r2SCAN+D4 gives a (001)-oriented La6(NH2)2As5 surface [C2/m, no. 12] a surface energy γ of 0.38 J/m2.
r2SCAN+rVV10 gives NaZn3GaSe5 [P2_12_12_1, no. 19] a total magnetic moment per atom of 0.00 μB per atom.
r2SCAN+rVV10 gives a (0001)-oriented Bi2GeTe4 surface [R-3m, no. 166] a surface energy γ of 0.15 J/m2.
r2SCAN predicts that a neutral N vacancy in LaBe3N3 [Pm-3n] (N-rich) has a formation enthalpy of 4.22 eV.
r2SCAN predicts that Sc6Ga2N [Fm-3m, no. 225] has a G of 48 GPa and a modulus of elasticity in tension of 120 GPa.
HSE06+D3 predicts that Ge3Se5F2 [P2_1, no. 4] has a V/N of 23.5 Å^3/atom.
r2SCAN predicts that a (010)-oriented Fe2PtB2 surface [Cmmm, no. 65] has a surface energy γ of 2.23 J/m2.
derived from HSE06, and from the study of doping limits (r2SCAN+rVV10, against HSE06's band edges) predicts that Ge3Te2Se [P-3m1, no. 164] has an energy span from the hole-doping limit to the electron-doping limit of 0.70 eV.
r2SCAN predicts that Er3SiSe2 [Immm] (remark: 4f moments left out) has a total magnetic moment per atom of 0.00 μB per atom.
HSE06 predicts that CaRhO3 [I4/m, no. 87] (remark: the magnetic order is undecided) has a largest atomic magnetic moment of 0.54 μB, a magnetisation μ_0M of 0.20 T and a ferromagnetic stabilization energy relative to the lowest competing magnetic order of -1 meV per magnetic atom.
Measurements on SrIrO3 (Pnma) find a band gap of 0 eV (a metal, no gap). r2SCAN gives orthorhombic SrIrO3 a calculated E_gap of 0.00 eV.
HSE06 predicts that ordered Mg0.5Cd0.5Te [Pna2_1, no. 33] has a calculated E_gap of 2.49 eV.
r2SCAN predicts that Pt4Zn3Ge4 [R-3m, no. 166] has a V/N of 17.0 Å^3/atom.
RPBE predicts that a (111)-oriented SrSmTl2 surface [P4/mmm, no. 123] (remark: on (111), next to Sm, Sr and Tl) has a RPBE activation energy for N2 dissociation from the gas phase of 1.93 eV, a DFT-RPBE N2 dissociation barrier relative to the adsorbed molecule of 2.18 eV and a DFT-RPBE transition state energy for dissociative chemisorption of N2 of 1.93 eV.
r2SCAN gives a (100)-oriented LuCuSe2 surface [C2/m, no. 12] a surface energy γ of 0.28 J/m2.
the study of doping limits (r2SCAN+rVV10, against HSE06's band edges) gives Sc3In3Se4S2 [P-3m1] an E_F − E_V at the p-type doping limit of -0.68 eV and an n-type doping limit below the conduction band minimum of 0.83 eV.
r2SCAN gives Zr3AlN [Cmcm] a G of 98 GPa and a modulus of elasticity in tension of 240 GPa.
HSE06 predicts that RbNaLi6Si8O20 [P1] has a calculated direct gap E_g^dir of 5.87 eV.
HSE06 gives K2Mo3S4 [R-3] a calculated direct gap E_g^dir of 0.98 eV and a calculated E_g^SOC of 0.81 eV.
r2SCAN gives a (221)-oriented CoAl surface [P2_13, no. 198] a surface energy γ of 2.29 J/m2.
r2SCAN gives NaCu2Ta4O12 [P-4m2] a total magnetic moment per atom of 0.05 μB per atom.
HSE06 gives LaAl3SiC4 [I4/m, no. 87] a calculated E_gap of 0.87 eV.
r2SCAN gives ordered Sc2AgGa0.5Al0.5 [P4/mmm, no. 123] a formation energy per atom of -0.43 eV atom⁻¹.
r2SCAN gives TmTaO4 [P2/c, no. 13] a V/N of 11.8 Å^3/atom.